Computed values

| formula | space group | system | experiment | theory | remark | result |
|---|---|---|---|---|---|---|
| VCo3Si8 | Cmmm, no. 65 | - | - | GFN1-xTB (tight binding) | without LO-TO splitting | highest zone-center phonon 407 cm-1 |
| Mg2Zn3O5 | Imm2, no. 44 | - | - | GGA-PBEsol | - | electron effective mass 0.24 m_e |
| h-boron nitride | P6_3/mmc, no. 194 | +0.8% uniaxial strain along [1-100] | unstrained BN (hexagonal, AA' stacking, P63/mmc): highest zone-centre phonon = 1366 cm⁻¹ (Raman spectroscopy) | rev-vdW-DF2 | without LO-TO splitting | highest zone-center phonon 1335 cm-1 |
| palladium (Pd) | Fm-3m, no. 225 | - | density = 12 g/cm³ (at STP), a = 3.891 Å (fcc) | DFT-LDA | - | density 12.44 g/cm³; mean distance to the nearest neighbour 2.719 Å; lattice constant a 3.845 Å; mean distance from the Pd site to its 12 nearest neighbours 2.719 Å |
| NiHgPb4 | I422, no. 97 | - | - | GGA-PBE | - | density of states within about 0.2 eV of the Fermi level 0.504 states/eV per atom |
| ZrTi3O8 | Cm | +2% uniaxial strain along [100] | - | PW91 | - | energy relative to the unstrained cell 1.395 meV/atom; uniaxial stress, positive in tension 1.785 GPa |
| bismuth-IV | - | -0.75% biaxial strain in the (100) plane | unstrained Bi (R-3m): volume = 35.39 Å³/atom (diffraction) | PET-OMat-S (machine-learned potential) | - | volume 32.3 Å³/atom |
| TiMo | Cmmm, no. 65 | -0.8% uniaxial strain along [010] | - | EAM (force field) | doubtful: it relaxed to a cell whose proportions differ from the given one's by over 8% | lowest optical phonon at the zone centre (negative if imaginary) 119.7 cm⁻¹ |
| HfTiN2 | Pmmn, no. 59 | -1.5% biaxial strain in the (001) plane | - | GGA-PBEsol | - | volume 10.2 Å³/atom |
| B20 iron monosilicide | - | - | - | GGA-PBEsol | - | volume 10.7 Å³/atom |
| MnCdSn2O6 | R3, no. 146 | on the lattice of CaCdSn2O6 | - | GGA-PBE | - | largest spin moment on one atom 4.473 μB |
| Pb6S5Se | P-3m1, no. 164 | +1.2% biaxial strain in the (0001) plane | - | PET-OMat-S (machine-learned potential) | - | energy relative to the unstrained cell 1.579 meV/atom; mean in-plane stress, positive in tension 0.769 GPa |
| Zr2TiPdSi4 | Pm | +4.5% uniaxial strain along [001] | - | MACE-MPA-0 (machine-learned potential) | - | volume 16.4 Å³/atom |
| SnCSi2O8 | P3m1, no. 156 | - | - | GGA-PBEsol | - | formation energy -1.88 eV/atom |
| CoCuAl2 | P4/mmm, no. 123 | - | - | AM05 | - | density of states within about 0.2 eV of the Fermi level 0.506 states/eV per atom; mean Fermi velocity 4.519 10⁵ m/s; spin polarisation near the Fermi level 2.57 %; largest spin moment on one atom 0.230 μB |
| wurtzite aluminum nitride | P6_3mc, no. 186 | at 10 GPa | AlN (P63mc) at ambient pressure: volume = 10.43 Å³/atom (diffraction) | MEAM (force field) | - | volume 10.0 Å³/atom |
| Al2AsP | P3m1 | - | - | PET-OMat-S (machine-learned potential) | - | volume 22.2 Å³/atom |
| elpasolite Cs2KBiCl6 | - | - | a = 11.089 Å (powder, joint X-ray and neutron Rietveld refinement) | GGA-PBEsol | - | density 3.400 g/cm³; mean distance to the nearest neighbour 2.967 Å; lattice constant a 11.24 Å; mean distance from the Bi site to its 6 nearest neighbours 2.684 Å |
| gadolinium niobate (GdNbO4) | I4_1/amd, no. 141 | - | - | GGA-PBEsol | - | formation energy -3.15 eV/atom |
| LuTiTeO6 | P312, no. 149 | - | - | revPBE | doubtful: it includes the strain energy of another functional's geometry | formation energy -2.15 eV/atom |
| YSc2InN4 | I-4m2, no. 119 | -1% biaxial strain in the (001) plane | - | MACE-MPA-0+D3(BJ) (machine-learned potential) | - | volume 12.2 Å³/atom |
| Rb2CaH2Cl2 | P4/mmm | on the lattice of K2CaH2Cl2 | - | PBE+D3(BJ) | - | electron effective mass 0.87 m_e |
| Zn2Ta2O7 | Fd-3m, no. 227 | - | - | GGA-PBEsol | - | hole mass (harmonic mean over directions) 1.216 m_e; shear modulus (Hill average) 74.26 GPa; Young's modulus (Hill average) 191.1 GPa; elastic constant C11 271.7 GPa; elastic constant C12 88.27 GPa |
| Sc2In2AlGaN6 | Pm, no. 6 | +1% biaxial strain in the (010) plane | - | PET-MAD-S 1.6 (machine-learned potential) | - | volume 11.0 Å³/atom |